DFT results

When K2MoO4 (C2/m) is measured, the volume is 18.21 Å³/atom (diffraction). r²SCAN predicts that K2MoO4 [C2/m] has a cell volume per atom of 18.1 Å³/atom.

r2SCAN+rVV10 predicts that triclinic K2ZnSi5S12 [P1] has a cell volume per atom of 22.4 Å³/atom.

r²SCAN predicts that orthorhombic LiY2CuTe4 [Pmc21] has a cell volume per atom of 29.7 Å³/atom.

In the lab, ZrAl3 (I4/mmm) shows a volume of 17.26 Å³/atom (diffraction). GGA-PBE gives L12 ZrAl3 [Pm-3m] a cell volume per atom of 17.3 Å³/atom.

r²SCAN predicts that hexagonal Fe3AlGe2 [P6/mmm] has a cell volume per atom of 14.7 Å³/atom.

r²SCAN predicts that hexagonal W5CoC6 [P-62m] has a cell volume per atom of 10.2 Å³/atom.

GGA-PBE predicts that Nb3CoB4 [Immm] has a cell volume per atom of 11.3 Å³/atom.

r²SCAN gives tetragonal La2SbAs2 [P4/nmm] a cell volume per atom of 28.4 Å³/atom.